Simulation summary

Q: What does GFN1-xTB (tight binding) give for SnGe9 (I-4m2)?
A: The D(E) averaged from about 0.2 eV below to about 0.2 eV above E_F is 0.033 states/eV per atom.

Q: What does hybrid DFT (HSE06) give for Sn2SiC (R3m)?
A: The atomic volume is 19.3 Å3/atom.

Task: estimate the DFT-PBEsol result for the strontium ruthenium rhodium oxide Sr8RuRhO12 (R-3, rhombohedral).
Answer: highest spin moment of any atom 1.749 μ_B

Q: What does DFT (r2SCAN) give for LaScOTe2 (P4/nmm)?
A: The D(E) averaged from about 0.2 eV below to about 0.2 eV above E_F is 0.237 states/eV per atom.

Q: What does DFT-PBEsol give for Mn2Pd4InSn intermetallic (R-3m, rhombohedral) (treated as non-magnetic)?
A: The cell length a is 4.388 Å, the c-axis lattice parameter is 21.67 Å, the calculated density is 10.61 g/cm^3 and the ⟨d_NN⟩ is 2.645 Å.

Q: What does r2SCAN-L give for δ-Al3Ni2 (shear strain of +3% between the [1-100] and [11-20] directions)?
A: The D(E) averaged from about 0.2 eV below to about 0.2 eV above E_F is 0.254 states/eV per atom.

In experiments on HgF (I4/mmm) at ambient pressure, the volume is 18.25 Å³/atom (diffraction).
Q: What does r2SCAN+D3(BJ) give for mercury(I) fluoride (HgF) (I4/mmm, tetragonal) (under an applied pressure of 1 GPa)?
A: The atomic volume is 17.6 Å3/atom.

Q: What does DFT-PBEsol give for the thallium cobalt tin telluride Tl2CoSnTe4 (I-42m, tetragonal)?
A: The D(E) averaged from about 0.4 eV below to about 0.4 eV above E_F is 0.517 states/eV per atom and the highest spin moment of any atom is 1.892 μ_B.

Q: What does DFT (r2SCAN) give for Mn2PdAu3 intermetallic (Cmmm, orthorhombic)?
A: The D(E) averaged from about 0.4 eV below to about 0.4 eV above E_F is 0.385 states/eV per atom and the highest spin moment of any atom is 4.169 μ_B.

Task: estimate the PBEsol+DMFT result for LiAgCu4Ga2S8 (Amm2, orthorhombic) (under biaxial strain of -1% in the (010) plane).
Answer: largest screened d-shell local moment in the paramagnetic phase 0.038 μ_B, largest instantaneous d-shell magnetic moment 0.485 μ_B and quasiparticle mass renormalization 1.027

Q: What does AM05 give for the bismuth iron scandium oxide Bi2FeScO6 (P4/mmm, tetragonal)?
A: The spin polarisation near the Fermi level is -82.64 %.

Q: What does hybrid DFT (HSE06) give for TiAgAl intermetallic (P63/mmc, hexagonal)?
A: The min. optical phonon freq. at Γ (imag. as negative) is 81.71 cm^-1.